## As2BaIn4P2Sr3 (space group Cm, no. 8), 2 + 2 superlattice
HSE06 results
calculated VBM–CBM gap: 0.0 eV

## Y2PdAg (space group Fm-3m)
r2SCAN results
calculated VBM–CBM gap: 0.0 eV

## hexagonal close-packed niobium metal
LDA results
calculated VBM–CBM gap: 0.0 eV
observed: Nb (phase not stated): band gap = 0 eV (a metal, no gap)

## Ag3Pt (space group Pm-3m, no. 221)
r2SCAN results
calculated VBM–CBM gap: 0.0 eV

## MoNi3Cu4 (space group P-4m2)
BLYP results
calculated VBM–CBM gap: 0.0 eV

## Zr2Nb2AlGa (space group P4mm), 1 + 1 superlattice
SG4 results
calculated VBM–CBM gap: 0.0 eV

## chalcopyrite CuGaTe2 (space group I-42d)
r2SCAN results
calculated VBM–CBM gap: 0.7 eV
observed: band gap = 1.2 eV

## AsHf4PSc2 (space group C2/m, no. 12), 2 + 2 superlattice
HSE06 results
calculated VBM–CBM gap: 0.0 eV

## HfInMgZr (space group Pmma, no. 51), 1 + 1 superlattice
HSE06 results
calculated VBM–CBM gap: 0.0 eV

## Zn2STe (space group I-42d)
r2SCAN results
calculated VBM–CBM gap: 2.0 eV
observed: ZnS0.5Te0.5 (alloy): band gap = 2.36 eV

## InSb2 (space group P6/mmm, no. 191)
TPSS results
calculated VBM–CBM gap: 0.0 eV

## W2IrPt (space group P2/m), 4 + 4 superlattice
PBEsol results
calculated VBM–CBM gap: 0.0 eV

## SrY2Se2S2 (space group P2/m), 1 + 1 superlattice
HSE06 results
calculated VBM–CBM gap: 2.4 eV

## CuInV (space group P4/nmm, no. 129)
optB86b-vdW results
calculated VBM–CBM gap: 0.0 eV

## AlSnTi6 (space group P-3m1, no. 164), 2 + 2 superlattice
r2SCAN+SOC results
calculated VBM–CBM gap: 0.0 eV

## CCoIrMgRu (space group Pmm2, no. 25), 4 + 4 superlattice
HSE03 results
calculated VBM–CBM gap: 0.0 eV

## GaHf4Sn (space group P4/mcc, no. 124), 1 + 1 superlattice
r2SCAN results
calculated VBM–CBM gap: 0.0 eV

## Ag2AsCaPSr (space group P3m1, no. 156), 1 + 1 superlattice
HSEsol results
calculated VBM–CBM gap: 0.7 eV

## GaNb (space group I41/amd, no. 141)
GAM results
calculated VBM–CBM gap: 0.0 eV

## tantalum ditelluride (space group P-6m2, no. 187)
HSEsol results
calculated VBM–CBM gap: 0.0 eV
observed: TaTe2 (C2/m): band gap = 0 eV (metallic, no gap)

## AsCuGeTe (space group R3m, no. 160)
HSE06 results
calculated VBM–CBM gap: 0.0 eV

## CdCrHf2 (space group P4/mmm, no. 123)
r2SCAN results
calculated VBM–CBM gap: 0.0 eV

## zircon-type hafnium orthosilicate
WC results
calculated VBM–CBM gap: 5.2 eV
observed: HfSiO4 (amorphous): band gap = 6.0 eV

## AsBiHg (space group R3m, no. 160)
HSE06 results
calculated VBM–CBM gap: 0.0 eV